DFT results

SrMnSn₂Br₈ (P2/m) was studied in r²SCAN+U+rVV10 shifted to the HSE06 gap, where its direct optical absorption onset E_onset at 1 μm⁻¹ equals 3.39 eV, its calculated optical absorption onset relative to Eg equals 0.18 eV, its direct optical absorption onset E_onset at 10 μm⁻¹ equals 3.81 eV, its α_dir(589 nm) equals 0.00 per μm and its ideal solar cell efficiency for a 0.5 μm thick absorber with direct absorption only equals 1.7 %.

TlGaGeF₆ (C2) was studied in r2SCAN meta-GGA, where its Vzz(Ge) equals -12.3 ×10²¹ V/m², its (Vxx − Vyy)/Vzz at the Ge site equals 0.50, its absolute value of eQV_zz/h at the germanium nucleus equals 58.5 MHz and its frequency of the uppermost Ge NQR line equals 9.56 MHz.

Zr3Fe8Ir (R3m) was studied in r2SCAN meta-GGA, where its average QTAIM atomic volume of Zr equals 13.7 Å3, its average QTAIM atomic volume of Fe equals 13.6 Å3 and its average QTAIM atomic volume of Ir equals 21.8 Å3.

Within r²SCAN shifted to the HSE06 gap, Na₂CuZnF₆ (P2₁/c) is found to have a static refractive index n(0) of 1.45, a high-frequency dielectric constant ε∞ of 2.11, a refractive index at 589 nm of 1.46, an optical birefringence (λ → ∞) of 0.024, a Δn(589 nm) of 0.026 and an Abbe coefficient of 53.

Within r²SCAN+U, FeScTeO₆ (P4₂nm) is found to have a bulk modulus K of 195 GPa.

Sc5Al2 (R-3m) was studied in r2SCAN meta-GGA, where its cell volume per atom equals 21.5 Å³/atom.

NH₄VP₂O₇ (P2₁/c) was studied in r²SCAN+U, where its 11 component of the elastic stiffness tensor in Voigt notation equals 86.1 GPa, its 12 component of the elastic stiffness tensor in Voigt notation equals 37.6 GPa, its 13 component of the elastic stiffness tensor in Voigt notation equals 30.3 GPa, its 22 component of the elastic stiffness tensor in Voigt notation equals 119 GPa, its 23 component of the elastic stiffness tensor in Voigt notation equals 27.6 GPa and its 33 component of the elastic stiffness tensor in Voigt notation equals 155 GPa.

Within HSE06 hybrid DFT, Ba3Ta2Se9 (P21/c) is found to have a calculated energy gap of 1.92 eV. Experimentally, it has a band gap of 1.6 eV (monoclinic Ba3TM2Se9 type, powder, 298 K, UV-vis diffuse reflectance).

Mg6AgGa2 (C2/m) was studied in r2SCAN meta-GGA, where its wavelength of the reflectance dip equals 630 nm and its R_min at the reflectivity dip equals 80 %.

KTl₂UCl₆ (C2/m) was studied in r²SCAN+U, where its formation energy from the elements equals -1.82 eV atom⁻¹.

Within r2SCAN meta-GGA, Sc₂HfAs₂ (P4/mbm) is found to have a calculated SOC-corrected band gap of 0.00 eV.

Within HSE06 hybrid DFT, Ge3SCl4 (Cc) is found to have a calculated smallest valence-to-conduction band separation at the same k-point of 3.66 eV and a calculated SOC-corrected band gap of 3.57 eV.

Within r²SCAN+rVV10, C8H8CuN6O4 (P21/c) is found to have a Vzz(Cu) of 4.52 ×10²¹ V/m², a (Vxx − Vyy)/Vzz at the Cu site of 0.49, an absolute value of eQV_zz/h at the copper nucleus of 24.0 MHz and a frequency of the uppermost Cu NQR line of 12.5 MHz.

La₅AuGe₂ (I4/mcm) was studied in r2SCAN meta-GGA, where its n(La 5d) per atom summed over filled states equals 2.2, its DOS-weighted average of E − EF over occupied La 5d states equals -1.74 eV, its n(La 4f) per atom summed over filled states equals 0.2, its DOS-weighted average of E − EF over occupied La 4f states equals -1.32 eV, its n(Au 5d) per atom summed over filled states equals 9.5 and its DOS-weighted average of E − EF over occupied Au 5d states equals -4.79 eV.

Within r²SCAN+rVV10, C10H8CdN2O4S (P-421m) is found to have a n(C 2p) per atom summed over filled states of 2.7, a normalized first moment of the occupied C 2p projected density of states about the VBM of -5.27 eV, a n(O 2p) per atom summed over filled states of 5.0, a normalized first moment of the occupied O 2p projected density of states about the VBM of -2.81 eV, a n(S 3p) per atom summed over filled states of 1.2 and a normalized first moment of the occupied S 3p projected density of states about the VBM of -6.01 eV.

Within r2SCAN meta-GGA, Cu2Au5Zn2 (C2/m) is found to have a 450 nm reflectance of 60 %, a 550 nm reflectance of 75 %, a 633 nm reflectance of 83 % and a 650 nm reflectance of 83 %.

Within HSE06 hybrid DFT, Mg₄MnSe₅ (Cm) is found to have a calculated smallest valence-to-conduction band separation at the same k-point of 3.43 eV.

Within r2SCAN meta-GGA, Ba₅IrAg (C2/c) is found to have a ρ_calc of 4.58 g/cm^3.

Within r2SCAN meta-GGA, CsAsBrF₃ (P1̄) is found to have a cell volume per atom of 24.5 Å³/atom.

Lu₂Ni₂In (P4/mbm) was studied in r2SCAN meta-GGA, where its average Bader charge of Lu equals 1.50 e, its average Bader charge of Ni equals -1.17 e and its average Bader charge of In equals -0.66 e.

Within r2SCAN meta-GGA, half-Heusler TiRhBi is found to have a ΔE(VB1–VB2) of 0.00 eV.

Within r2SCAN meta-GGA, PuSnO (P4/nmm) is found to have a magnetic moment on the tin atom of -0.07 μB and a magnetic moment on the oxygen atom of -0.06 μB.

Within r²SCAN + SOC, Li₂AgBiCl₆ (R3) is found to have a r²SCAN energy gap with spin-orbit interaction of 2.62 eV.

Within r2SCAN meta-GGA, Ti₆MoFe₅ (Immm) is found to have a product of resistivity and electron mean free path along the least favourable axis of 12.3 ×10⁻¹⁶ Ω m² and a transport spin polarization of -26 %.

Lu3TlC (Pm-3m) was studied in r2SCAN meta-GGA, where its calculated energy gap equals 0.00 eV.

SrNi2Cu4 (I4/mmm) was studied in r2SCAN meta-GGA, where its n(Ni 3d) per atom summed over filled states equals 9.0, its DOS-weighted average of E − EF over occupied Ni 3d states equals -1.31 eV, its n(Cu 3d) per atom summed over filled states equals 9.8 and its DOS-weighted average of E − EF over occupied Cu 3d states equals -2.91 eV.

Within r2SCAN meta-GGA, NiPd₂B (Pmma) is found to have a width of the hyperbolic region of 0.00 eV and an average interband ε₂ between 800 and 2500 nm of 50.

Within HSE06 hybrid DFT, Li₂ErYSe₄ (P2/m) (remark: 4f levels left out) is found to have a calculated smallest valence-to-conduction band separation at the same k-point of 2.42 eV.

Sc₅Rh₂Pt (I4/mcm) was studied in r2SCAN meta-GGA, where its shortest Rh–Rh bond length equals 2.65 Å, its NN Sc–Rh separation equals 2.67 Å and its NN Sc–Pt separation equals 2.91 Å.

Cs₂HgZn₂H₆ (P1̄) was studied in r²SCAN + SOC, where its VB spin splitting equals 0.00 meV, its valence-band linear Rashba/Dresselhaus spin-splitting coefficient equals 0.00 eV Å, its spin splitting of the conduction band equals 0.00 meV and its SOC-induced spin-splitting parameter α (conduction band) equals 0.00 eV Å.

MgIrPdGa (Pmmm) was studied in r2SCAN meta-GGA (remark: metallic, and in good metals electrons carry most of the heat), where its ratio of bulk modulus to shear modulus equals 3.42, its longitudinal wave velocity equals 4.57 km s⁻¹, its transverse sound velocity equals 2.10 km s⁻¹, its vm equals 2.36 km s⁻¹, its θD equals 289 K and its minimum lattice contribution to the thermal conductivity equals 0.82 W/m-K.

Y₄CoNi₃ (Pmm2) was studied in r2SCAN meta-GGA, where its normalized volume derivative of the magnetic moment, (V/M)(dM/dV) equals 1.53 and its modulus of hydrostatic compression equals 71.6 GPa.